According to r2SCAN+rVV10, Tl3AsTe3 [R3m, no. 160] has a volume of 33.8 Å³ per atom.
At the r2SCAN level, Rb2TeI2Cl4 [C2/m, no. 12] shows a volume of 36.5 Å³ per atom.
Experimentally, AlO2H (Pmn21) has a volume of 7.05 Å³/atom (diffraction). According to r2SCAN+rVV10, AlO2H [Pmn21, no. 31] has a volume of 7.0 Å³ per atom.
At the PBE level, MoThB2 [Pnma, no. 62] shows a volume of 14.2 Å³ per atom.
In the lab, OsO2 (P42/mnm) shows a volume of 10.75 Å³/atom (diffraction). At the r2SCAN level, rutile OsO2 shows a volume of 10.6 Å³ per atom.
As measured, AuKSe (Cmcm) has a volume of 29.27 Å³/atom (diffraction). At the r2SCAN level, AuKSe [Pmma, no. 51] shows a volume of 29.8 Å³ per atom.
According to r2SCAN+rVV10, ZrBrCl [P-6m2] has a volume of 23.2 Å³ per atom.
According to HSE06, CuSbTe2 [P3m1, no. 156] has a volume of 28.5 Å³ per atom.
According to r2SCAN, OsLi3O4 [Cmmm, no. 65] has a volume of 8.7 Å³ per atom.
According to r2SCAN, FeGd2H6 [Fm-3m, no. 225] has a volume of 9.5 Å³ per atom.
According to PBE0, Ga2SiO5 [P-1] has a volume of 10.1 Å³ per atom.
When CuF2 (P21/c) is measured, the volume is 11.57 Å³/atom (diffraction). According to r2SCAN+rVV10, monoclinic CuF2 has a volume of 11.3 Å³ per atom.
According to r2SCAN, GaRbGe2O6 [C2221, no. 20] has a volume of 17.1 Å³ per atom.
At the optB86b-vdW level, SnCdI4 [Pmma, no. 51] shows a volume of 39.1 Å³ per atom.
At the r2SCAN+rVV10 level, MnK2AsCl [P4/nmm, no. 129] shows a volume of 27.2 Å³ per atom.
At the r2SCAN level, Rh2TaB2 [Imm2, no. 44] shows a volume of 11.2 Å³ per atom.